{"compound": "rutile GeO2", "method": "RPBE", "elastic constant C33 [GPa]": 481, "elastic constant C44 [GPa]": 122, "elastic constant C66 [GPa]": 207, "experimental value": "C33 = 599.4 GPa (single crystal, ultrasonics), C44 = 161.5 GPa (rutile structure, 298 K), C66 = 258.4 GPa (single crystal, ultrasonics)"}
{"compound": "Ca3Cr2Si3O12", "space_group": "Ia-3d", "method": "RPBE", "elastic constant C33 [GPa]": 253, "elastic constant C44 [GPa]": 73.4, "elastic constant C66 [GPa]": 73.4, "experimental value": "C44 = 84 GPa (uvarovite, garnet, single crystal, 298 K)"}
{"compound": "ZnCr2O4", "space_group": "Fd-3m", "method": "r2SCANh", "elastic constant C33 [GPa]": 291, "elastic constant C44 [GPa]": 98.0, "elastic constant C66 [GPa]": 98.0}
{"compound": "Hf2SnC MAX phase", "method": "LAK", "elastic constant C33 [GPa]": 264, "elastic constant C44 [GPa]": 104, "elastic constant C66 [GPa]": 94.5}
{"compound": "α-Ti", "method": "RPBE", "elastic constant C33 [GPa]": 180, "elastic constant C44 [GPa]": 45.5, "elastic constant C66 [GPa]": 47.4, "experimental value": "C33 = 181 GPa (hcp alpha, single crystal, ultrasonic), C44 = 46.7 GPa (hcp), C66 = 35.2 GPa (hexagonal, single crystal, 298 K)"}
{"compound": "KI", "space_group": "Fm-3m", "method": "SCAN", "elastic constant C33 [GPa]": 32.0, "elastic constant C44 [GPa]": 3.9, "elastic constant C66 [GPa]": 3.9, "experimental value": "C44 = 3.73 GPa (NaCl type, single crystal, 298 K)"}
{"compound": "nickelphosphide (Ni3P)", "method": "RPBE", "elastic constant C33 [GPa]": 252, "elastic constant C44 [GPa]": 58.0, "elastic constant C66 [GPa]": 69.2}
{"compound": "Bi4Si3O12", "space_group": "I-43d", "method": "RPBE", "elastic constant C33 [GPa]": 96.2, "elastic constant C44 [GPa]": 43.0, "elastic constant C66 [GPa]": 43.0}
{"compound": "epsilon-FeSi", "space_group": "P213", "method": "HSE06", "elastic constant C33 [GPa]": 295, "elastic constant C44 [GPa]": 132, "elastic constant C66 [GPa]": 132, "experimental value": "C44 = 125.2 GPa (single crystal, 300 K)"}
{"compound": "rocksalt YS", "space_group": "Fm-3m", "method": "MS2", "elastic constant C33 [GPa]": 250, "elastic constant C44 [GPa]": 24.1, "elastic constant C66 [GPa]": 24.1, "experimental value": "C44 = 30 GPa"}
{"compound": "GdFeO3", "space_group": "Pnma", "method": "vdW-DF3-opt2", "elastic constant C33 [GPa]": 262, "elastic constant C44 [GPa]": 80.6, "elastic constant C66 [GPa]": 105}
{"compound": "Be", "space_group": "P63/mmc", "method": "SCAN", "elastic constant C33 [GPa]": 384, "elastic constant C44 [GPa]": 177, "elastic constant C66 [GPa]": 148, "experimental value": "C33 = 336.4 GPa (single crystal, 298 K, adiabatic), C44 = 164.6 GPa (hexagonal, single crystal, 225 K), C66 = 132.8 GPa"}